Calculated properties

We ran PET-MAD-S 1.6 (machine-learned potential) on orthorhombic CuGe3Te4 (Cmmm, No. 65) (P = 4 GPa) and found that its atomic volume is 23.3 Å3/atom.
We ran DFT (PBEsol) on orthorhombic CaSrHf2O6 (Amm2, No. 38) and found that its frequency of the lowest Γ-point optical mode (negative values denote imaginary frequencies) is -86.75 1/cm.
We ran DFT (PBEsol) on rhombohedral AgAlPt3O8 (R3m, No. 160) (remark: doubtful) and found that its directionally averaged hole effective mass (harmonic mean) is 7.486 m₀.
When monoclinic Fe2CoNi (Cm, No. 8) (P = 5 GPa) is calculated with DFT (PBE), the maximum distance from Ni to its first-shell neighbors is 2.567 Å and the relative change in volume ΔV/V0 is -2.493 %.
We ran DFT (PBE) on tetragonal BeO (beryllium monoxide) (P4_2/mnm, No. 136) (under biaxial strain of +1% in the (001) plane) (remark: without LO-TO splitting) and found that its highest Γ-point phonon frequency is 950 1/cm. Experimentally, unstrained BeO (bromellite, P63mc) has a highest zone-centre phonon of 1097 cm⁻¹ (Raman).
We ran DFT (r2SCAN) on monoclinic YSc3Al2N6 (C2, No. 5) and found that its effective mass of electrons is 0.34 m₀.
We ran PET-OMAD-S (machine-learned potential) on orthorhombic PtSi (Pnma) (+1.6% uniaxial strain along [001]) and found that its strain energy is 2.357 meV per atom and its uniaxial stress (+ tensile, − compressive) is 3.111 GPa.
We ran DFT (r2SCAN) on orthorhombic Ag2MnOF4 (Cmcm, No. 63) and found that its largest local magnetic moment (spin contribution) is 4.340 μB.
When Sn5SSe9 (P3m1) is calculated with DFT (LDA), the computed direct gap Eg,dir is 0.644 eV.
We ran PET-OMat-S (machine-learned potential) on trigonal ordered ZnS0.625Se0.375 (P3m1, No. 156) (+2% uniaxial strain parallel to [1-100]) and found that its strain energy is 2.247 meV per atom and its uniaxial stress (+ tensile, − compressive) is 1.671 GPa.
We ran PET-OMAD-S (machine-learned potential) on orthorhombic Ga5P2Bi3 (Imm2, No. 44) (under biaxial strain of -4.5% in the (100) plane) and found that its strain energy is 31.28 meV per atom and its average of the two in-plane principal stresses (tension taken as positive) is -4.218 GPa.
We ran MACE-MPA-0 (machine-learned potential) on Sr2CuO3 (Immm) and found that its atomic volume is 14.9 Å3/atom. When it is measured, the volume is 14.54 Å³/atom (diffraction).
We ran GFN1-xTB (tight binding) on Si3C5 (P-43m) (-0.75% biaxial strain in the (001) plane) and found that its frequency of the lowest Γ-point optical mode (negative values denote imaginary frequencies) is 354.4 1/cm.
When HfZr (Pm-3m) is calculated with DFT (PBEsol), the mass density is 10.40 g/cm^3, the mean distance to the closest neighbouring atom is 3.035 Å, the unit cell dimension a is 3.505 Å and the shortest Zr–X distance (X any atom) is 3.035 Å.
We ran DFT (PBEsol) on orthorhombic ordered Ge0.875Si0.125 (Pmn2_1, No. 31) and found that its atomic volume is 22.4 Å3/atom.
When Y4Pd4GaBi (P4/m) is calculated with PET-OMAD-S (machine-learned potential), the frequency of the lowest Γ-point optical mode (negative values denote imaginary frequencies) is 56.54 1/cm.
We ran PBE+D3(BJ) on Sb2Sr2ZnFe2O8 (I4/mmm) (remark: doubtful: the average over energy may be far from the value at the Fermi level itself, and can even change the other way) and found that its DOS within ~0.4 eV of EF is 0.303 states/eV per atom and its spin polarisation of the electronic states near the Fermi level is -47.67 %.
We ran DFT (r2SCAN) on trigonal TiNbAlC (P-3m1, No. 164) (+2.4% uniaxial strain parallel to [0001]) and found that its mean lateral strain ε_lat is -0.460 %.
We ran DFT (r2SCAN) on monoclinic Ta2S5 (P2/m, No. 10) (P = 3 GPa) and found that its atomic volume is 23.6 Å3/atom.
When AlGa2P3O12 (C2) (+3% uniaxial strain along [010]) is calculated with PET-OMat-S (machine-learned potential), the atomic volume is 13.9 Å3/atom.
When monoclinic CdHg2Te3 (C2, No. 5) is calculated with DFT (PBEsol), the unit cell dimension a is 7.792 Å, the b-axis lattice constant is 4.535 Å, the lattice parameter c is 10.22 Å, the mass density is 8.253 g/cm^3, the mean distance to the closest neighbouring atom is 2.747 Å and the β (conventional cell) is 92.24 deg.
When orthorhombic Ti3Nb2N5 (Immm, No. 71) is calculated with DFT (PBE), the computed bandgap is 0.00 eV.
We ran PBE+D4 on cubic CuLi2Sb (Fm-3m, No. 225) (fixed NaLi2Sb cell) and found that its computed bandgap is 0.00 eV.
We ran DFT (r2SCAN) on orthorhombic MgCuP (Pnma, No. 62) ([100], [001] shear strain component = +4.5%) and found that its strain energy is 5.602 meV per atom and its tangential stress is 2.714 GPa.